First-principles data

wurtzite beryllium oxide (space group P6<sub>3</sub>mc, No. 186), +2.4% biaxial strain in the (0001) plane; GW (G0W0@PBE); calculated energy band gap 9.6 eV [experiment: unstrained BeO (wurtzite, P63mc): band gap 10.6 eV]
lead titanate (space group Amm2, No. 38), on the lattice of PbZrO3; B3LYP; calculated energy band gap 4.0 eV
LuZn<sub>3</sub>PAs<sub>2</sub> (space group P-6m2, No. 187); PBE; calculated energy band gap 0.8 eV
anti-K2NiF4-type Ca<sub>4</sub>P<sub>2</sub>O, +1.5% biaxial strain in the (110) plane; GLLB-SC; calculated energy band gap 2.9 eV
Ge<sub>2</sub>ZnO<sub>3</sub> (space group C2/m, No. 12); HSE06@PBE; calculated energy band gap 2.9 eV
MgLi (space group R-3m, No. 166), on the lattice of MgAg; r2SCAN+rVV10; calculated energy band gap 0.0 eV
CaCNSb (space group R3m); r²SCAN; calculated energy band gap 0.5 eV
indium monoselenide, 2D form, +2.4% biaxial strain in its plane; HSE06; calculated energy band gap 1.8 eV
Li2NbOsO6 (space group R3); PW91; calculated energy band gap 0.0 eV
In<sub>2</sub>Al<sub>2</sub>S<sub>5</sub>O (space group C2, No. 5); HSE06@PBE; calculated energy band gap 1.7 eV
Sn<sub>3</sub>Ge<sub>3</sub>N<sub>8</sub> (space group R-3m, No. 166), +2.25% biaxial strain in the (0001) plane; PBEsol; calculated energy band gap 0.6 eV
InGaAlSb<sub>3</sub> (space group Imm2, No. 44); LDA (remark: doubtful: the gap is so narrow that the bands may be crossed or inverted); calculated energy band gap 0.1 eV